First-principles data

With HSE06+D3, we obtain for beta-InSe a lattice constant a of 4.027 Å and a lattice constant c of 17.22 Å. Measurements on it find a = 4, c = 16.62 Å (powder, X-ray diffraction).
With DFT-PBEsol, we obtain for orthorhombic Sc$_4$HfN$_5$ [No. 71] a bulk modulus of 227 GPa.
Calculations on Fr3KBr4 [Cmmm] with DFT (r2SCAN) yield a bulk modulus of 12 GPa.
Calculations on cubic WMn$_2$Ga(110) surface [No. 225] (8.3 Å thick) with DFT (LDA) yield a net magnetic moment of 0.46 μB per atom.
With DFT (r2SCAN), we obtain for cubic Y$_2$CoZn(110) surface [No. 225] (7.2 Å thick) a work function of 3.32 eV.
With BEEF-vdW, we obtain for a $\mathrm{Zr_{Sr}}$ center in cubic SrTiO$_3$ [No. 221] (substituted fraction x = 1/8) (remark: doubtful: the moment doesn't fit the electron count, so bands are partly filled on this k-mesh) a net spin moment of the cell of 0.666 μB and a largest spin moment on one atom of 0.399 μB.
Calculations on orthorhombic BaPt$_3$As(100) surface [No. 63] (12.7 Å thick) with hybrid DFT (HSE06) yield a computed band gap of 0.00 eV.
With MACE-MPA-0 (machine-learned potential), we obtain for ZnHf2O5 [Cmcm] a shear modulus (Hill average) of 52.04 GPa, a Young's modulus (Hill average) of 137.9 GPa, a highest zone-centre vibration of the computed cell of 644.1 cm⁻¹, a Poisson's ratio (Hill average) of 0.326, a longitudinal speed of sound in a polycrystal of 5.152 km/s and a transverse speed of sound in a polycrystal of 2.620 km/s.
Calculations on a $\mathrm{Li_{Cd}}$ center in tetragonal CdAs$_2$ [No. 98] (substituted fraction x = 1/8) with hybrid DFT (HSE06) (remark: doubtful: it includes the strain energy of another functional's geometry) yield a substitution energy of 0.19 eV.
With r2SCAN+D3(BJ)-ATM, we obtain for a $\mathrm{Se_{P}}$ center in rhombohedral La$_8$As$_3$P$_3$N [No. 166] (substituted fraction x = 1/6) a substitution energy of -1.08 eV.
Calculations on monoclinic Ca$_3$Pd$_2$Sn$_3$ [No. 12] with DFT-PBEsol yield a bulk modulus of 51 GPa.
Calculations on a neutral Se interstitial in Sc6Te2Se [C2/m] (27-atom cell) with rev-vdW-DF2 yield a density of states within about 0.4 eV of the Fermi level of 0.834 states/eV per atom.